Calculated properties

| Formula | Space group | Functional | Calculated Vickers hardness (empirical relation) [GPa] | Polycrystalline longitudinal sound velocity [km s⁻¹] | Isotropic aggregate VS [km s⁻¹] | Debye temperature from elastic wave velocities [K] | measured |
|---|---|---|---|---|---|---|---|
| zinc-blende gallium antimonide | F-43m, cubic | PBE+D3(BJ) | 4.575 | 4.063 | 2.342 | 252.6 | Knoop hardness = 450 kgf/mm² (300 K), longitudinal speed of sound = 4.3 km/s, transverse speed of sound = 2.52 km/s, Debye temperature = 265 K (bulk value) |
| ZB gallium arsenide | - | PET-OMAD-S (machine-learned potential) | 5.653 | 4.634 | 2.661 | 310.7 | Knoop hardness = 7.5 GPa, longitudinal speed of sound = 5.24 km/s, transverse speed of sound = 3.35 km/s (single crystal, 300 K, piezoelectrically active shear mode), Debye temperature = 344 K (zincblende, 300 K) |